DFT results

RuMo₄ in I4/mmm by GGA-PBE → atomic volume 15.7 Å³ per atom
ZrTe₅, isolated sheet, +2.25% biaxial strain in its plane by GGA-PBEsol → WF 4.61 eV
KFeF3 in Pm-3m by PBEsol+U (remark: not the ground state) → atomic volume 14.0 Å³ per atom [experiment: volume 13.98 Å³/atom (diffraction)]
La₂RuAlO₆ in R3̄ by GGA-PBE → E_f -2.70 eV per atom
ordered CdS₀.₂₅Se₀.₂₅Te₀.₅ in P3m1 by MACE-MPA-0 (machine-learned potential) → atomic volume 32.5 Å³ per atom
AgCuPdSn in F-43m, on the lattice of AgCuNiSn by GGA-PBEsol → electronic DOS in a window of about ±0.2 eV centered on the Fermi energy 0.295 states/eV per atom, average band velocity magnitude at EF 11.12 10⁵ m/s
SnSi₅ in P3m1 by GFN1-xTB (tight binding) → elastic stiffness c44 30.08 GPa, Poisson's ratio νH in the Hill approximation 0.300, Vickers hardness predicted by an empirical model 5.303 GPa, speed of sound (longitudinal, polycrystalline) 6.335 km s⁻¹, polycrystalline transverse sound velocity 3.384 km s⁻¹, θD^el 393.6 K
zinc blende CdSe in F4̄3m, +3% uniaxial strain along [001] by revPBE+D3(BJ) (remark: without LO-TO splitting) → highest-frequency Γ mode without LO–TO splitting 174 cm⁻¹ [experiment: unstrained CdSe (zincblende, F-43m): zone-centre TO phonon 169 cm⁻¹ (300 K)]
InScO₃ in R3c by GGA-PBEsol → lowest optical phonon frequency at Γ (imaginary shown as negative) 140.8 cm⁻¹
GeAs₂STe₃, isolated sheet, on the lattice of GeSb2STe3 by LDA (remark: doubtful) → WF 5.03 eV
1T-Li₂MnO₂, +1.5% uniaxial strain along [0001] by SevenNet-l3i5 (machine-learned potential) → atomic volume 9.7 Å³ per atom [experiment: unstrained Li2MnO2 (P-3m1): volume 9.38 Å³/atom (diffraction)]
Ti₂NBr in P6̄m2, +1% biaxial strain in the (0001) plane by GGA-PBEsol → out-of-plane strain normal to (0001) -0.377 %